{"compound": "Cs2PdI6", "space_group": "Fm-3m", "system": "+2% uniaxial strain along [110]", "method": "MACE-MPA-0 (machine-learned potential)", "volume [A^3/atom]": 45}
{"compound": "ordered Sn0.375Si0.625", "space_group": "P-43m", "system": "P = 2 GPa", "method": "LAK", "volume [A^3/atom]": 25}
{"compound": "Rb2TeI6", "space_group": "Fm-3m", "method": "TPSS", "volume [A^3/atom]": 48}
{"compound": "ordered V3Sn0.5Ge0.5", "space_group": "P-6m2", "method": "GGA-PBEsol", "volume [A^3/atom]": 14}
{"compound": "ordered Sc0.25Al0.75N", "space_group": "Pm", "method": "DFT-LDA", "remark": "doubtful: it includes the strain energy of another functional's geometry", "E_form [eV atom⁻¹]": -1.7}
{"compound": "rock-salt AgBr", "space_group": "Fm-3m", "method": "HSE06@PBE", "computed bandgap [eV]": 2.0, "experimental value": "band gap = 2.6 eV"}
{"compound": "Sr2ZrSnO6", "space_group": "Pmm2", "method": "WC", "remark": "doubtful", "hole effective mass (harmonic mean over directions) [m_e]": 1.361}
{"compound": "chalcopyrite CuGaSe2", "system": "(001) biaxial strain, ε = +1.2%", "method": "GGA-PBEsol", "remark": "doubtful: the gap is so narrow that the bands may be crossed or inverted", "computed smallest direct gap [eV]": 0.040, "experimental value": "unstrained CuGaSe2 (chalcopyrite, I-42d): band gap = 1.67 eV"}
{"compound": "GaP", "space_group": "R-3m", "system": "(0001) biaxial strain, ε = -0.75%", "method": "HSE06@PBE", "computed bandgap [eV]": 1.3, "experimental value": "unstrained GaP (F-43m): band gap = 2.26 eV (approximate)"}
{"compound": "monoclinic Li2MnO3", "system": "uniaxial [010] strain of -1.6%", "method": "DFT-LDA", "maximum local spin moment [μB]": 2.511, "total energy per atom referenced to zero strain [meV atom⁻¹]": 1.894, "uniaxial tensile stress (negative in compression) [GPa]": -4.462, "experimental value": "Li2MnO3 (C2/m): ordered moment = 2.29 μB (for Mn, roughly, at 10 K, by neutron diffraction, on a single crystal)"}
{"compound": "ordered W0.5Mo0.5SSe", "space_group": "P3m1", "method": "PBE+D3(BJ)", "E_form [eV atom⁻¹]": -0.8}
{"compound": "Ca4Mn5Ge6", "space_group": "Cmc21", "method": "GGA-PBE", "volume [A^3/atom]": 21}
{"compound": "In2GaP2As", "space_group": "Imm2", "method": "GGA-PBE", "remark": "doubtful: it includes the strain energy of another functional's geometry", "E_form [eV atom⁻¹]": -0.3}
{"compound": "W2MoVS8", "space_group": "Pmm2", "system": "uniaxial [001] strain of +1%", "method": "PBE+D3(BJ)", "lattice parameter along the a axis [angstrom]": 3.144, "unit-cell parameter b [angstrom]": 11.87, "c-axis lattice parameter [angstrom]": 5.518, "ρ [g/cm³]": 6.219, "average nearest-neighbor distance [angstrom]": 2.380, "shortest bond length from Mo to its first coordination sphere [angstrom]": 2.389}
{"compound": "α-Ta2C", "space_group": "P-3m1", "system": "(0001) biaxial strain, ε = -0.5%", "method": "GGA-PBEsol", "total energy per atom referenced to zero strain [meV atom⁻¹]": 1.319, "average in-plane stress (tensile positive) [GPa]": -2.934}
{"compound": "4H hexagonal Ag", "system": "[0001], [11-20] shear strain component = +1.5%", "method": "r²SCAN", "Fermi-surface average of v_F [10⁵ m/s]": 14.08, "total energy per atom referenced to zero strain [meV atom⁻¹]": 0.242, "shearing stress (τ) [GPa]": 0.287}
{"compound": "Tb4V2C", "space_group": "Fd-3m", "method": "GGA-PBE", "volume [A^3/atom]": 23}
{"compound": "argutite (GeO2)", "system": "uniaxial [110] strain of -0.75%", "method": "rigid-ion Morse (force field)", "softest optical mode frequency at q = 0 (negative if unstable) [1/cm]": 217.4}
{"compound": "stannite Ag2ZnSnS4", "system": "[110], [001] shear strain component = +5.4%", "method": "GGA-PBEsol", "total energy per atom referenced to zero strain [meV atom⁻¹]": 4.602, "shearing stress (τ) [GPa]": 1.210}
{"compound": "PbSb2Te4", "system": "nanosheet", "method": "HSE", "computed bandgap [eV]": 1.1}
{"compound": "Cd3TeS2", "space_group": "Cmc2_1", "system": "uniaxial [100] strain of +1.2%", "method": "r²SCAN", "total energy per atom referenced to zero strain [meV atom⁻¹]": 0.463, "uniaxial tensile stress (negative in compression) [GPa]": 0.532}
{"compound": "vacancy-ordered double perovskite Cs2SnCl6", "system": "P = 2 GPa", "method": "GW (G0W0 from PBE)", "computed smallest direct gap [eV]": 4.898, "experimental value": "Cs2SnCl6 (Fm-3m) at ambient pressure: optical gap = 4.66 eV (diffuse reflectance)"}
{"compound": "CuBiH4", "space_group": "Cmmm", "system": "P = 4 GPa", "method": "PBE+D3(BJ)", "volume strain ε_V [%]": -7.206}
{"compound": "GaAlBN3", "space_group": "P3m1", "system": "at 1.5 GPa", "method": "GGA-PBE", "lattice parameter along the a axis [angstrom]": 2.985, "c-axis lattice parameter [angstrom]": 14.64, "ρ [g/cm³]": 4.396, "average nearest-neighbor distance [angstrom]": 1.739, "shortest bond length from B to its first coordination sphere [angstrom]": 1.513, "maximum first-shell bond length around boron [angstrom]": 1.515}
{"compound": "SnSSe", "space_group": "P3m1", "system": "P3m1 order with 20% unlike pairs", "method": "HSEsol", "computed bandgap [eV]": 1.2, "experimental value": "SnSSe (alloy, P-3m1): band gap = 1.59 eV (nanostructure, diffuse reflectance)"}
{"compound": "Ta2O5", "space_group": "Cmmm", "system": "(001) biaxial strain, ε = +2.25%", "method": "r²SCAN", "volume [A^3/atom]": 14, "experimental value": "unstrained Ta2O5 (Pmmm): volume = 12.73 Å³/atom (diffraction)"}
{"compound": "LaFeO3", "space_group": "Pm-3m", "method": "revTPSS", "DOS within ~0.2 eV of E_F [states/eV per atom]": 0.482, "spin polarization ratio near the Fermi energy [%]": -64.13, "maximum local spin moment [μB]": 2.438, "experimental value": "LaFeO3 (Pnma): ordered moment = 4.6 μB (for Fe)"}
{"compound": "TaWS4", "space_group": "Cm", "system": "+3.6% [100] uniaxial strain, lateral dimensions fixed", "method": "PBE+D3(BJ)", "remark": "doubtful: the average over energy may be far from the value at the Fermi level itself, and can even change the other way", "DOS within ~0.4 eV of E_F [states/eV per atom]": 0.322}
{"compound": "epsilon-TaN", "space_group": "P-62m", "system": "uniaxial [0001] strain of -1.6%", "method": "RPBE", "computed bandgap [eV]": 0.0, "experimental value": "unstrained TaN (ε, hexagonal, P-62m): band gap = 0 eV (a metal, no gap)"}
{"compound": "Li2SrNb2O7", "space_group": "Cmcm", "system": "+1.5% biaxial strain in the (001) plane", "method": "GGA-PBE", "maximum first-shell bond length around oxygen [angstrom]": 2.265, "(001) out-of-plane strain [%]": -0.953}
{"compound": "SnGe2Se2Te", "space_group": "P3m1", "method": "GGA-PBE", "computed bandgap [eV]": 0.4}
{"compound": "TaW5Mo2", "space_group": "Pm", "system": "ε_biax = +2% in the (010) plane, all other strains zero", "method": "EAM (force field)", "total energy per atom referenced to zero strain [meV atom⁻¹]": 24.89, "average in-plane stress (tensile positive) [GPa]": 11.84}